Simulation summary

Within PBE, Sn₃Pb₃P₈ (P-6, No. 174) (under 1 GPa) is found to have a density of states N(E) averaged over approximately E_F ± 0.4 eV of 0.485 states/eV per atom.
Zn₃SeTe₂ (P-3m1, No. 164) was studied in PBEsol, where its density of states N(E) averaged over approximately E_F ± 0.2 eV equals 0.386 states/eV per atom.
SbGaAs₂ (R3m, No. 160) was studied in MACE-MPA-0 (machine-learned potential) (remark: doubtful: the cell is unstable against strain in DFT), where its C11 equals 58.56 GPa, its C12 equals 35.61 GPa, its C13 equals 21.37 GPa, its C33 equals 42.50 GPa and its C44 equals -39.47 GPa.
Ti₂InN (P6₃/mmc, No. 194) (under uniaxial strain of -1.5% in the [0001] direction) was studied in PBEsol, where its density of states N(E) averaged over approximately E_F ± 0.2 eV equals 0.559 states/eV per atom.
ordered Mg₀.₅Cd₀.₅S₀.₅Se₀.₅ (Pmm2, No. 25) was studied in HSE06@PBE, where its calculated direct gap E_g,dir equals 2.406 eV.
Within PBE, Ti₃CN₂ (P-3m1, No. 164) is found to have an a-axis length of 3.026 Å, a unit cell dimension c of 7.408 Å, a mass density of 5.192 g/cc, a mean nearest-neighbour distance of 2.128 Å, a minimum first-shell distance around C of 2.133 Å and a maximum first-shell bond length around carbon of 2.133 Å.
Within r2SCAN, SnCdS₂ (P4/mmm, No. 123) (remark: doubtful) is found to have an average electron speed at the Fermi level of 7.243 10⁵ m/s.
Within PBE, 4H-ZnS ((0001) in-plane biaxial strain of -4.5%) is found to have a mean atomic volume of 18.9 A^3/atom. Experiment gives unstrained ZnS (4-layer polytype, P63mc) a volume of 19.81 Å³/atom (diffraction).